DFT results

TPSS gives rock-salt KBr [Fm-3m] a shear modulus (Hill average) of 7.07 GPa, a Young's modulus (Hill average) of 17.77 GPa, an elastic constant C11 of 26.88 GPa, an elastic constant C12 of 4.77 GPa and an elastic constant C44 of 5.21 GPa. When it is measured, the shear modulus is 7.85 GPa, the Young's modulus is 26.9 GPa (cubic, single crystal), the C11 is 35 GPa (single crystal, 298 K, adiabatic), the C12 is 5.8 GPa (adiabatic) and the C44 is 5 GPa (NaCl type, single crystal). PET-OMAD-S (machine-learned potential) predicts that niobium monocarbide [P6_3/mmc] has a shear modulus (Hill average) of 148.1 GPa, a Young's modulus (Hill average) of 378.7 GPa, an elastic constant C11 of 508.8 GPa, an elastic constant C12 of 165.8 GPa, an elastic constant C13 of 162.3 GPa and an elastic constant C33 of 567.5 GPa. Experiment gives NbC (Fm-3m) a shear modulus of 198 GPa (room-temperature experiment of Brown et al. 1966) and a Young's modulus of 580 GPa.